Within r2SCAN+D3(BJ), Pt3ZrS4Se4 [P3m1, no. 156] (at 1 GPa) is found to have a V/N of 20.3 A^3/atom.
BaNiTe2O8 [R-3] was studied in PBEsol, where its V/N equals 14.1 A^3/atom.
NbAs [I41md, no. 109] was studied in r2SCAN+D3(BJ)-ATM+SOC, where its V/N equals 17.4 A^3/atom. In experiments on it, the volume is 17.39 Å³/atom (diffraction).
Sc2S3 [Fddd, no. 70] was studied in HSE06, where its V/N equals 21.3 A^3/atom.
Al6Ag5 [Immm, no. 71] (at 1.5 GPa) was studied in r2SCAN, where its V/N equals 16.7 A^3/atom.
ScSiSe3 [P-31m] was studied in rVV10, where its V/N equals 24.9 A^3/atom.
Within MACE-MPA-0 (machine-learned potential), CdGa4Sb4S [R3m] (+2.4% uniaxial strain along [11-20]) is found to have a V/N of 29.5 A^3/atom.
Within LDA, CuSi [F-43m, no. 216] is found to have a V/N of 17.8 A^3/atom.
InTi3N [Pm-3m, no. 221] (+1.2% biaxial strain in the (111) plane) was studied in PBEsol, where its V/N equals 14.5 A^3/atom.
Within PBEsol, Bi4CuPd3Sr2 [P-4m2, no. 115] (-1.6% uniaxial strain along [100]) is found to have a V/N of 24.7 A^3/atom.
Nb3TaGa4O16 [C2, no. 5] was studied in PBEsol, where its V/N equals 10.6 A^3/atom.
PtRuTa2 [Cmmm, no. 65] (+0.8% uniaxial strain along [001]) was studied in r2SCAN, where its V/N equals 16.1 A^3/atom.
Sc3TeS2 [P-3m1] (at 2 GPa) was studied in r2SCAN+D3(BJ), where its V/N equals 21.6 A^3/atom.
Cr2Y2C3 [C2/m, no. 12] (-2% biaxial strain in the (001) plane) was studied in r2SCAN, where its V/N equals 13.1 A^3/atom.
L21 GaCo2Zr (+2% biaxial strain in the (001) plane) was studied in LDA (remark: doubtful), where its V/N equals 13.1 A^3/atom.
Within PBEsol, Cu2AuSn [R3m] (at 2.5 GPa) is found to have a V/N of 15.3 A^3/atom.
Within r2SCAN, CoLaMg2Ba [P4/mmm, no. 123] is found to have a V/N of 28.7 A^3/atom.
Within r2SCAN, Pd8SbP2 [C2/m] is found to have a V/N of 15.4 A^3/atom.
Within r2SCAN, TiCo6Si4 [P-6m2, no. 187] (at 4 GPa) is found to have a V/N of 11.2 A^3/atom.
SnTe [I41md] was studied in revTPSS, where its V/N equals 32.0 A^3/atom. In the lab, SnTe (Fm-3m) shows a volume of 31.55 Å³/atom (diffraction).
Within PET-OMat-S (machine-learned potential), AuSi [P63/mmc] is found to have a V/N of 18.4 A^3/atom.
Within PET-OMat-S (machine-learned potential), BiScMg [P4/nmm, no. 129] is found to have a V/N of 26.1 A^3/atom.
Cu3SrGe4O12 [Im-3, no. 204] (+2% biaxial strain in the (001) plane) was studied in PBEsol, where its V/N equals 10.0 A^3/atom.
NiCoPt4 [P4/nmm, no. 129] was studied in PET-OMat-S (machine-learned potential), where its V/N equals 14.1 A^3/atom.
Within PBEsol, Si5GeP8 [Cc, no. 9] is found to have a V/N of 20.1 A^3/atom.
Al5CoRu5Nb [I-4m2, no. 119] (at 12 GPa) was studied in PBEsol, where its V/N equals 12.7 A^3/atom.
InCuPtHf [P4/nmm, no. 129] was studied in r2SCAN, where its V/N equals 17.8 A^3/atom.
CF4 [C2/c, no. 15] (at 4 GPa) was studied in PET-OMAD-S+D3(BJ) (machine-learned potential), where its V/N equals 10.4 A^3/atom. In experiments on CF4 (C2/c) at ambient pressure, the volume is 13.32 Å³/atom (diffraction).
Within MACE-MPA-0 (machine-learned potential), Na2YSbTe4 [P2/m] is found to have a V/N of 32.3 A^3/atom.
CI3F3Ge [C2/m] was studied in r2SCAN+D3(BJ)-ATM, where its V/N equals 30.4 A^3/atom.
Within r2SCAN+D3(BJ), Hf2Sn3Se10 [C2/m] is found to have a V/N of 26.1 A^3/atom.
Within PBEsol, TiCo2Si2 [I4/mmm, no. 139] is found to have a V/N of 12.5 A^3/atom.